revTPSS run on spinel ZnCo2O4 finished: formation energy = -1.24 eV per atom
vdW-DF-cx run on AgGaTe2 (I-42d) finished: volume = 30.2 Å³ per atom; vs expt.: volume = 29.51 Å³/atom (diffraction)
MS2 run on rock-salt AgF (remark: the same as without the splitting, since it is a metal in MS2) finished: highest phonon at Γ with LO-TO splitting = 187 cm⁻¹; vs expt.: zone-centre LO phonon = 9.6 THz (NaCl structure)
PBE+D3 run on tistarite (Ti2O3) finished: spin moment of Ti = 0.00 μB
r²SCAN+U+rVV10 with independent particles and r²SCAN+U+rVV10's gap, where absorption reaches 1 per μm run on CdCl2-type NiCl2 (R-3m), on the r2SCAN+U+rVV10 structure (remark: by direct transitions alone, 0.35 eV above the indirect gap) finished: calculated optical gap = 3.55 eV; vs expt.: band gap = 4.7 eV (single crystal, 100 K, photoconductivity)
optB86b-vdW run on rhombohedral CrBr3 finished: magnetic moment = 0.75 μB per atom; vs expt.: saturation moment per atom = 0.75 μB
vdW-DF3-opt2, Reuss's bound, as under hydrostatic pressure run on rhombohedral BiFeO3 finished: bulk modulus = 108 GPa; vs expt.: bulk modulus = 100 GPa (powder, synchrotron XRD in a diamond anvil cell at room temperature)
revPBE+D3 run on B20 FeGe (P213) finished: calculated band gap = 0.00 eV; vs expt.: band gap = 0 eV (a metal, no gap)
revTPSS run on rock-salt BaO finished: elastic constant C33 = 129 GPa, elastic constant C44 = 32.6 GPa, elastic constant C66 = 32.6 GPa; vs expt.: C44 = 34 GPa (NaCl structure)
LAK run on kagome metal CsTi3Bi5 finished: bulk modulus = 24 GPa
HSE06 run on tetragonal CsPb2Br5 (I4/mcm) finished: calculated band gap = 3.95 eV; vs expt.: optical gap = 3.8 eV (powder, diffuse reflectance onset)
rVV10 run on SrCrO4 (P21/c) finished: volume = 14.6 Å³ per atom; vs expt.: volume = 14.26 Å³/atom (diffraction)